crystal, symmetry, functional, result, experiment
Fe₇O₉F₃, No. 1, r2SCAN+U, E_form -1.86 eV/atom, -
TlPF₆, No. 166, hybrid DFT (HSE06), calculated smallest direct gap 7.34 eV, -
tetragonal BiOI, No. 129, r2SCAN+D3, magnetic moment per atom 0.00 μ_B/atom, -
RuTi₂Zr, No. 129, DFT (r2SCAN), mean atomic volume 17.4 Å3/atom, -
Bi₂S₃, No. 167, r2SCAN+rVV10, crystallographic density D_x 6.24 g cm⁻³; signed distance to the hull of all other phases (positive above) 62 meV per atom; cohesive energy (E_coh) 3.26 eV/atom, "Bi2S3 (Pnma): cohesive energy = 1393.7 kJ/mol (298 K, enthalpy of atomisation at 298.15 K); Bi2S3 (bismuthinite, Pnma): density = 6.78 g/cm³ (natural mineral)"
MoZrBa₂O₆, No. 131, r2SCAN+U, magnetic moment per atom 0.00 μ_B/atom, -
VTlCs₂F₆, No. 225, DFT (r2SCAN), E_form -2.98 eV/atom, -
Pt₈Pd₄Te₅, No. 139, DFT (r2SCAN), crystallographic density D_x 13.43 g cm⁻³; cohesive energy (E_coh) 4.41 eV/atom; total density of states (TDOS) at E_F 0.48 per eV per atom, -
Mg(BF4)2, P21, DFT (r2SCAN), crystallographic density D_x 2.32 g cm⁻³; signed distance to the hull of all other phases (positive above) -39 meV per atom; cohesive energy (E_coh) 5.21 eV/atom, -
Zn₃Nd, No. 62, DFT (r2SCAN), crystallographic density D_x 7.34 g cm⁻³; signed distance to the hull of all other phases (positive above) 7 meV per atom; total density of states (TDOS) at E_F 0.56 per eV per atom, -
TaK₃S₄, No. 62, r2SCANh, calculated energy band gap 3.75 eV, -
Mn2CrCl6, C2/m, r2SCAN+U+rVV10, magnetic moment per atom 0.67 μ_B/atom, -
Zr3Se4S2, C2/m, DFT (r2SCAN), mean atomic volume 26.1 Å3/atom, -
ordered Sr₀.₈Ca₀.₂O, No. 87, HSEsol, calculated smallest direct gap 4.84 eV; crystallographic density D_x 4.89 g cm⁻³; signed distance to the hull of all other phases (positive above) 19 meV per atom, -
Sr2InTaO6, R-3, r2SCANh, calculated energy band gap 5.87 eV, "Sr2InTaO6 (P21/c): band gap = 3.84 eV (powder, diffuse reflectance)"
La₅K₃As₆, No. 146, r2SCAN+rVV10, crystallographic density D_x 5.16 g cm⁻³; signed distance to the hull of all other phases (positive above) 159 meV per atom; cohesive energy (E_coh) 4.31 eV/atom, -